Simulation summary

AcBi3S6 (#11); HSE06 hybrid DFT; calculated smallest direct band-gap energy Eg,dir: 2.04 eV
Heusler alloy Ru2TiGe; r2SCAN meta-GGA; bulk modulus: 250 GPa
BaCoSi2 (#63), no spin; r2SCAN meta-GGA; density: 5.19 g cm⁻³; E_coh per atom: 4.23 eV per atom; density of states at the Fermi level: 0.582 per eV per atom
BaSi7N10 (Pc); r2SCAN meta-GGA; atomic volume: 11.8 Å³/atom
Ta4MoC4 (#87); r²SCAN+DMFT at 600 K with a fixed double counting, paramagnetic; DMFT bandgap Eg in the PM phase: 0.0 eV; DMFT mass enhancement: 1.05; γ per formula unit (DMFT): 5.5 mJ/(mol K²); DMFT instantaneous local magnetic moment: 1.725 μ_B; long-time μ_loc (DMFT): 0.10 μ_B
Dy2FeSi2 (C2/m); r2SCAN meta-GGA; enthalpy of formation: -0.71 eV per atom
Co3Zn2Ge2 (#166), (01-12) slab; r2SCAN meta-GGA; E_vac − EF: 4.59 eV
GaRuO4 (#14), double counting: fixed, bands: r2scan, kelvin: 600; r²SCAN+DMFT at 600 K with a fixed double counting; minimum of the magnetic-ion character at the VBM and at the CBM (DMFT, 0 if gapless or if the gap is set by a wide band): 0.00 %
Ca3VO6 (#148); r2SCAN meta-GGA; shear modulus of elasticity: 39 GPa; Young's modulus: 106 GPa
SiH (#164); HSE06 hybrid DFT; calculated band gap: 2.74 eV
Sc4Al2O9 (#14); r2SCAN meta-GGA; enthalpy of formation: -3.59 eV per atom
gallium antimonide; HSE06 hybrid DFT; calculated smallest direct band-gap energy Eg,dir: 0.77 eV; calculated Eg (with SOC): 0.53 eV; vs experimental value: band gap = 0.7 eV (zincblende, 300 K), band gap = 0.7 eV (cubic, 300 K)
Re2SeS3 (P-1); r2SCAN meta-GGA; density: 7.48 g cm⁻³; ΔE vs. competing phases: 0 meV atom⁻¹; E_coh per atom: 5.04 eV per atom
barium phosphate (#166); diffusion Monte Carlo on cohesion (with LDA's fixed nodes); DMC cohesive energy: 5.80 eV per atom
NaAg4F5 (#87); r²SCAN+rVV10; bulk modulus: 74 GPa
chromium(II,III) fluoride (#15); r²SCAN+U; energy of the lowest non-altermagnetic order relative to the lowest altermagnetic order: -0.6 meV per magnetic atom
MnPt (P4/mmm); r2SCAN meta-GGA; shear modulus of elasticity: 95 GPa; Young's modulus: 242 GPa
BiScO3 (C2/c); r²SCAN+rVV10; density: 7.40 g cm⁻³; ΔE vs. competing phases: 19 meV atom⁻¹; E_coh per atom: 5.67 eV per atom
Y2GaS (#63); r2SCAN meta-GGA; bulk modulus: 84 GPa
PbTe2 (#140); the RPA on the volume (on r²SCAN's orbitals); RPA atomic volume: 32.82 Å³/atom
silicon monotelluride (#63); r²SCAN+rVV10; density: 4.17 g cm⁻³; ΔE vs. competing phases: 118 meV atom⁻¹; E_coh per atom: 3.62 eV per atom; density of states at the Fermi level: 0.11 per eV per atom
L10 TiGa (P4/mmm); the RPA on formation and cohesion (on r²SCAN's orbitals); cohesive energy E_coh from ACFDT-RPA: 4.16 eV per atom
ScTe (Fm-3m); r2SCAN meta-GGA; magnetic moment: 0.00 Bohr magnetons per atom
Sr3Si2As4 (#15); r²SCAN+rVV10; shear modulus of elasticity: 33 GPa; Young's modulus: 81 GPa